According to r2SCAN+rVV10, Rb4BaSrAg2 (space group P3m1) has a V/N of 62.2 Å³/atom.

According to DFT (r2SCAN), Al3MgRh4 (space group I4/mmm) has a bulk resistivity at room temperature of 2.8 micro-ohm cm.

According to r2SCAN+rVV10, Tl2HfSe3 (space group C2/m) has a formation energy from the elements of -1.01 eV per atom.

According to hybrid DFT (HSE06), ordered PbMg0.5Zn0.5Te2 (space group P3m1) has a calculated minimum direct energy gap of 1.63 eV.

At the r2SCAN, from the optical spectrum level, Cl17Cu6Li19 (space group Cmmm) shows a Drude plasma energy ħω_p of 2.12 eV.

According to DFT (r2SCAN), F5HLiP (space group P1) has a formation energy from the elements of -2.51 eV per atom.

According to hybrid DFT (HSE06), cinnabar-type HgSe (space group P3221) has a calculated VBM–CBM gap of 1.25 eV. In the lab, HgSe (F-43m) shows a band gap of 0.0 eV (zero-gap material).

According to r2SCAN+rVV10, KSnTe5Tl (space group I4/mcm) has a formation energy from the elements of -0.43 eV per atom.

At the DFT (r2SCAN) level, Ga3Li (space group P63/mmc) shows a formation energy from the elements of -0.13 eV per atom.

At the r2SCAN+rVV10 level, 1T-cobalt ditelluride shows a net magnetization of 0.00 Bohr magnetons per atom.

At the DFT (r2SCAN) level, AgGaSiSe4 (space group Pc) shows a density of 4.90 g/cm3, a decomposition energy ΔEd (compound minus competing phases) of 14 meV per atom and a cohesive energy of 3.45 eV per atom. Experimentally, AgGaSiSe4 (orthorhombic) has a density of 5.003 g/cm³ (180 K, calculated from X-ray cell).

According to isotropic Eliashberg theory in PBEsol, Hf4MoPd (space group P4/mmm) has an isotropic Eliashberg Tc of 7.1 K.

According to Boltzmann equation in PBEsol, AsIrSe (space group P213) has an average κL (PBEsol, 300 K) of 28.2 W m-1 K-1.

According to r2SCAN+rVV10, SrAu4Zn (space group Cmmm) has a width of the photon-energy interval showing hyperbolic behaviour of 0.00 eV, a metric chroma (C*) of 15, a lightness in CIE L*a*b* colour space of 88, an a* (redness/greenness) of -1, a b* (yellowness/blueness) of 15 and a minimum plasma frequency over polarization directions of 5.06 eV.

According to DFT (PBEsol), AlScTe (space group P4/nmm) has a V/N of 21.9 Å³/atom.

At the r2SCAN+rVV10 level, γ-indium sulfide (space group P-3m1) (remark: without LO-TO splitting) shows a highest phonon wavenumber at q = 0 (without LO–TO splitting) of 299 cm⁻¹. When In2S3 (beta, I41/amd) is measured, the highest zone-centre phonon is 368 cm⁻¹ (300 K, Raman).

According to hybrid DFT (HSE06), BBa2ClN2 (space group R-3m) has a calculated VBM–CBM gap of 3.36 eV.

According to r2SCAN+rVV10, β-V2O5 (space group P21/m) (remark: or more) has a maximum directional electron effective mass of 50 m_e.

At the GW (G0W0 from r2SCAN) level, ordered In0.5Ga0.5S (space group R3m) (start: r²SCAN) shows a calculated VBM–CBM gap of 2.28 eV.

At the r2SCAN+D4 level, ZrTi2S6 (space group C2/m) shows a density of 3.38 g/cm3.

At the anisotropic Eliashberg theory in r2SCAN level, CaRu2Si2 (space group I4/mmm) shows an anisotropic Migdal–Eliashberg critical temperature Tc calculated with r²SCAN of 0.0 K.

At the DFT (PBEsol) level, cadmium iodate (space group P1) shows a maximum thickness-shear electromechanical coupling coefficient k² of 32.2 %, a maximum e31,f of 0.37 C/m² and a maximum energy harvesting figure of merit e31,f²/ε of 1.1 GPa.

At the r2SCAN+rVV10 level, BaGeLi2S4 (space group I-42m) shows a net magnetization of 0.00 Bohr magnetons per atom.

According to hybrid DFT (HSE06), AcCeKNiO6 (space group F-43m) has a calculated minimum direct energy gap of 2.83 eV.

At the r2SCAN+D4 level, silver hexachloroplatinate (space group P-31m) shows a density of 5.24 g/cm3 and a decomposition energy ΔEd (compound minus competing phases) of 29 meV per atom.

At the DFT (PBEsol) level, Al2BaPd2 (space group P4/nmm) shows a V/N of 20.8 Å³/atom.

At the r2SCAN+rVV10 level, AgZnInSe3 (space group Cm) shows a V/N of 25.8 Å³/atom.

At the DFT (r2SCAN) level, N2NaNb (space group R-3m) shows a V/N of 11.9 Å³/atom.

At the DFT (r2SCAN) level, Ti3NiH (space group P42/mmc) shows a formation energy from the elements of -0.23 eV per atom.

According to hybrid DFT (HSE06), BS (space group P-3m1) has a calculated VBM–CBM gap of 3.03 eV. When BS (rhombohedral layered r-BS, R-3m) is measured, the band gap is 3.1 eV (powder, 300 K, UV-visible absorption spectroscopy).

At the DFT (PBEsol) level, PdSi2As2 (space group P21/c) shows a formation energy from the elements of -0.15 eV per atom.

According to hybrid DFT (HSE06), KSnBr3 (space group R-3) has a calculated minimum direct energy gap of 3.83 eV and a calculated band gap in the presence of spin-orbit coupling of 3.68 eV.